First-principles data

Cu2Si (space group P-62m) | MACE-MPA-0 (machine-learned potential) (remark: without LO-TO splitting) | top optical phonon: 322 cm-1
InSc$_{2}$N$_{3}$ (space group P$\bar{3}$m1), +1% uniaxial strain parallel to [0001] | r²SCAN (remark: without LO-TO splitting) | top optical phonon: 628 cm-1
SrO$_{2}$ (space group Cmcm), ε$_{biax}$ = +1% in the (001) plane | r²SCAN (remark: without LO-TO splitting) | top optical phonon: 879 cm-1; vs observed: unstrained SrO2 (I4/mmm): highest zone-centre phonon 865 cm⁻¹ (powder, Raman)
PtIrCaSi$_{2}$ (space group I$\bar{4}$m2) | HSE12 (remark: without LO-TO splitting) | top optical phonon: 496 cm-1
KCsSe$_{6}$At$_{2}$ (space group R3) | r²SCAN (remark: without LO-TO splitting) | top optical phonon: 269 cm-1
NiP$_{2}$ (space group Pnnm) | GGA-PBEsol (remark: without LO-TO splitting) | top optical phonon: 455 cm-1
AlZrN$_{2}$ (space group I4$_{1}$/amd) | GGA-PBEsol (remark: without LO-TO splitting) | top optical phonon: 635 cm-1
TaIn$_{2}$AsO$_{8}$ (space group Cmmm), constrained to the Ga$_{2}$TaAsO$_{8}$ lattice | GGA-PBEsol (remark: without LO-TO splitting) | top optical phonon: 970 cm-1
Cr2GaC (space group C2/m) | HSE (remark: doubtful; without LO-TO splitting) | top optical phonon: 496 cm-1
HfAuPtZn (space group F-43m) | GGA-PBEsol (remark: without LO-TO splitting) | top optical phonon: 141 cm-1
Cd$_{4}$K$_{2}$RbCsAs$_{4}$ (space group C2/m), uniaxial strain ∥ [001]: +2.4%, transverse dimensions constant | GGA-PBEsol (remark: without LO-TO splitting) | top optical phonon: 189 cm-1
Ga$_{2}$PtRhTi$_{2}$ (space group P$\bar{6}$m2) | GGA-PBEsol (remark: without LO-TO splitting) | top optical phonon: 299 cm-1
CsOsF6 (space group R-3), +3% uniaxial strain along [1-100], other dimensions held | PET-OMat-S (machine-learned potential) (remark: without LO-TO splitting) | top optical phonon: 621 cm-1
ZnTlNaS$_{2}$ (space group C2/m), constrained to the NaTlCdS$_{2}$ lattice | GGA-PBEsol (remark: without LO-TO splitting) | top optical phonon: 270 cm-1
Zn$_{2}$CaK$_{2}$Te$_{4}$ (space group C2/m), constrained to the K$_{2}$CaCd$_{2}$Te$_{4}$ lattice | GGA-PBEsol (remark: without LO-TO splitting) | top optical phonon: 204 cm-1
RbCd$_{4}$P$_{2}$Bi (space group R$\bar{3}$m) | PET-MAD-S 1.6 (machine-learned potential) (remark: without LO-TO splitting) | top optical phonon: 271 cm-1